DFT results

With r2SCAN, we obtain for CuHg2GaS4 (I-42m) an average volume per atom of 22.1 Å^3/atom.
Calculations on β-tin monosulfide (#63) with rev-vdW-DF2 yield an average volume per atom of 24.2 Å^3/atom. In the lab, SnS (Pnma) shows a volume of 24.19 Å³/atom (diffraction).
With r²SCAN+rVV10, we obtain for RuIn₂Sn₂ intermetallic (#12) an average volume per atom of 22.8 Å^3/atom.
Calculations on Li₄Mn₃Fe(BO₃)₄ (#1) with r²SCAN+U yield an average volume per atom of 9.9 Å^3/atom.
With r2SCAN, we obtain for In₃Sn intermetallic (#12) an average volume per atom of 26.6 Å^3/atom.
Calculations on LiNpRh₂ intermetallic (#225) with r2SCAN yield an average volume per atom of 16.4 Å^3/atom.
Calculations on nickel germanide (Ni₇Ge) (#225) with r2SCAN yield an average volume per atom of 10.8 Å^3/atom.
With r²SCAN+U, we obtain for CrTiO₄(SO₄) (#1) an average volume per atom of 14.8 Å^3/atom.
With r2SCAN, we obtain for Fe5Sn7 (I4mm) an average volume per atom of 19.5 Å^3/atom.
Calculations on vanadium molybdenum oxide (V₂Mo₂O₁₁) (#166) with r²SCAN+rVV10 yield an average volume per atom of 13.7 Å^3/atom.
With r2SCAN, we obtain for hafnium gallium oxide (Hf₃GaO) (#63) an average volume per atom of 16.2 Å^3/atom.
With r²SCAN+D4, we obtain for alpha-Bi₂O₂(SeO₃) an average volume per atom of 15.9 Å^3/atom. Experimentally, it has a volume of 15.91 Å³/atom (293 K, diffraction).